| compound | space group | system | functional | remark | calculated energy band gap [eV] | experiment |
|---|---|---|---|---|---|---|
| ZrP2S6 | Fdd2 | +2.4% biaxial strain in the (100) plane | PBEsol | - | 1.96 | - |
| GeInSbTe4 | - | two-dimensional (2D) nanosheet | HSE06@PBE | - | 0.43 | - |
| vacancy-ordered double perovskite Cl6K2Ti | Fm-3m, no. 225 | - | B3LYP | - | 3.75 | - |
| CsYCdSe3 | Cmcm | - | HSE06@PBE | - | 3.07 | optical gap 2.54 eV (for light along the 11.1 Å axis, at an unstated temperature, by optical absorption, on a single crystal) |
| orthorhombic ordered Ta0.75Nb0.25N | Pmm2, no. 25 | - | PBE | - | 0.00 | - |
| pyrochlore Nb2O7Pb2 | - | -0.8% (001) biaxial strain | HSE06@PBE | - | 2.48 | - |
| tetragonal HS | P4_12_12, no. 92 | - | r2SCAN+D3(BJ) | - | 3.88 | - |
| monoclinic NaSi | C2/c, no. 15 | - | HSE06@PBE | - | 1.70 | - |
| ScInAlGaO6 | R3 | - | PBEsol | - | 3.11 | - |
| trigonal ordered Cd0.5Zn0.5Te | P3m1, no. 156 | - | LDA | - | 0.82 | - |
| trigonal CdO3Zn2 | P3m1, no. 156 | - | PBE | doubtful: the gap is so narrow that the bands may be crossed or inverted | 0.08 | - |
| orthorhombic As2Pt | Pnnm, no. 58 | - | PBE | - | 0.00 | As2Pt (Pa-3): band gap 0.5 eV |
| NiWO4 | P2/c | -3.6% uniaxial strain along [001], other dimensions held | r2SCAN | - | 1.57 | NiWO4 (P2/c): optical gap 3.0 eV (from a Tauc plot that assumes an indirect gap, at room temperature, by optical absorption, on a platelet of compacted powder) |
| hexagonal Ni3Sb | P6_3/mmc, no. 194 | - | PBEsol+SOC | - | 0.00 | - |
| monoclinic SSeSn | C2/m, no. 12 | +2% [010] uniaxial strain, lateral dimensions fixed | PBEsol0 | - | 1.84 | SSeSn (alloy, P-3m1): band gap 1.59 eV (nanostructure, diffuse reflectance) |
| rhombohedral F3Li2 | R-3c, no. 167 | - | HSEsol | - | 0.00 | - |